Computed values

HgMn₂SeTe₂ (Cm) / PBEsol (remark: not the ground state) / calculated electronic band gap: 0.00 eV
GaLiMg₂S₄ (I4̄2m) / B3LYP / calculated electronic band gap: 4.74 eV
CaMg₂NP (P4/mmm) / N12-SX / calculated electronic band gap: 1.01 eV
Br₄HfI₂Rb₂ (C2/m) / LDA / calculated electronic band gap: 2.67 eV
zinc-blende MgSe (F-43m), +0.75% biaxial strain in the (111) plane / QSGW / calculated electronic band gap: 4.89 eV [expt.: unstrained MgSe (zincblende, F-43m): band gap 4.0 eV]
Si₇Sn (Cm) / SCAN / calculated electronic band gap: 0.50 eV
Cd₅SeTe₄ (R3m) / r2SCAN / calculated electronic band gap: 0.83 eV [expt.: Cd5SeTe4 (alloy, F-43m): band gap 1.43 eV (photoluminescence)]
GaInSe₄Zn (I4̄) / PBEsol / calculated electronic band gap: 0.95 eV